crystal; space group; case; method; remark; result; experimental value
Ba12Ga3O4; Im-3; -; r2SCAN+rVV10; -; "Wulff shape elongation 1; equilibrium crystal shape (ECS) flatness 1; ⟨γ⟩_Wulff 0.49 J m-2; 5 nm particle formation energy -1.211 eV per atom"; -
KB2C4N(001) slab; P-1; -; r2SCAN+rVV10; -; surface energy γ 0.5 J m-2; -
VNi2Be; P63/mmc; -; DFT (PBEsol); -; "ρ 6.83 g/cm³; E_hull (compound itself excluded from the hull) 167 meV per atom; total DOS at the Fermi energy 0.90 per eV per atom"; -
V4O9; C2/m; -; r2SCAN+D4; -; volume 12 Å3/atom; V4O9 (Pnma): volume 11.76 Å³/atom (diffraction)
ZnAl2P2S; Pca21; -; hybrid DFT (HSE06); -; calculated smallest direct gap 3.20 eV; -
NbOsSb; F-43m; -; DFT (r2SCAN); -; net magnetization 0.0 Bohr magnetons per atom; -
Rb6K2Na3InAl4F24; R3m; -; DFT (r2SCAN); -; net magnetization 0.0 Bohr magnetons per atom; -
fluorite-type CoSi2; Fm-3m; -; DFT (r2SCAN); -; "ρ 5.10 g/cm³; E_hull (compound itself excluded from the hull) -81 meV per atom; crystal binding energy relative to isolated atoms 5.08 eV per atom; total DOS at the Fermi energy 0.32 per eV per atom"; density 4.9 g/cm³ (300 K), cohesive energy 341.1 kcal/mol, or 4.931 eV per atom (latent heat of sublimation)
MnIrGa2; I4/mmm; -; DFT (r2SCAN); -; compression modulus 156 GPa; -
AgAu3Sc4O8; P63/mmc; -; DFT (r2SCAN); -; volume 14 Å3/atom; -
IrVO4; Cmcm; -; hybrid DFT (HSE06); -; volume 12 Å3/atom; -
V4S5; C2/m; -; DFT (r2SCAN); -; E_f -1.2 eV per atom; -
Ba2YCu2Si2; R-3m; -; rev-vdW-DF2; -; "ρ 4.70 g/cm³; E_hull (compound itself excluded from the hull) 14 meV per atom; total DOS at the Fermi energy 0.43 per eV per atom"; -
K2(NO2)(NO3); P-1; -; DFT (r2SCAN); -; "ρ 2.06 g/cm³; E_hull (compound itself excluded from the hull) 11 meV per atom; crystal binding energy relative to isolated atoms 3.85 eV per atom"; -
VGeSi; P3212; -; DFT (r2SCAN); the magnetic order is undecided; net magnetization 0.1 Bohr magnetons per atom; -
VSi2O6; P-1; -; r2SCAN+U; -; volume 12 Å3/atom; -
LiSn4S8; F-43m; -; DFT (r2SCAN); -; "ρ 4.14 g/cm³; E_hull (compound itself excluded from the hull) 20 meV per atom; crystal binding energy relative to isolated atoms 3.54 eV per atom; total DOS at the Fermi energy 0.22 per eV per atom"; -
Ca5Si2Sb; I4/mcm; -; DFT (r2SCAN); the magnetic order is undecided; "maximum magnetic moment on an individual atom 0.05 μ_B; magnetization 0.05 T; modulus of the electron spin polarization P(E_F) 13 %"; -
K3Er2RhS6; C2/m; -; DFT (r2SCAN); -; E_f -1.7 eV per atom; -
ScMgCu4; F-43m; -; DFT (r2SCAN); -; calculated bandgap 0.0 eV; -
Li7SrCo10Al12; Amm2; -; DFT (r2SCAN); the magnetic order is undecided; net magnetization 0.1 Bohr magnetons per atom; -
KBaSb; F-43m; -; r2SCAN+rVV10; -; "shear modulus μ 10 GPa; elastic modulus (E) 26 GPa"; -
V5S9; P-1; -; DFT (r2SCAN); -; volume 18 Å3/atom; -
CdAlSbS; R3m; -; HSE06+D3; -; "calculated smallest direct gap 1.10 eV; calculated band gap with SOC 0.89 eV; ρ 4.65 g/cm³; E_hull (compound itself excluded from the hull) 63 meV per atom"; -
CdZn3O4; Cmcm; -; hybrid DFT (HSE06); -; "calculated smallest direct gap 1.99 eV; calculated band gap with SOC 1.99 eV"; CdZn3O4 (alloy, P63mc): band gap 2.46 eV (film, near-band-edge luminescence)
GeI2; Fddd; -; r2SCAN+rVV10; -; "shear modulus μ 12 GPa; elastic modulus (E) 29 GPa"; -
CaY5Al2; I4/mmm; -; DFT (r2SCAN); -; "maximum magnetic moment on an individual atom 0.30 μ_B; magnetization 0.10 T; modulus of the electron spin polarization P(E_F) 31 %; energy by which FM order is favored over the best competing order 5 meV per magnetic atom"; -
Al4GeP3; P-4m2; -; DFT (PBEsol); -; "shear modulus μ 37 GPa; elastic modulus (E) 95 GPa"; -
AcThB4C2(11-26) slab; R-3m; -; DFT (r2SCAN); -; surface energy γ 1.4 J m-2; -
Mg3Ni20As6; Fm-3m; -; DFT (r2SCAN); -; net magnetization 0.0 Bohr magnetons per atom; -
NaYPd6B; F-43m; -; DFT (r2SCAN); -; "ρ 9.06 g/cm³; E_hull (compound itself excluded from the hull) -32 meV per atom; crystal binding energy relative to isolated atoms 4.61 eV per atom; total DOS at the Fermi energy 0.18 per eV per atom"; -
HfFe2B4; Immm; elements: metals; DFT (r2SCAN); -; minimum site-exchange energy of two unlike atoms 2.28 eV; -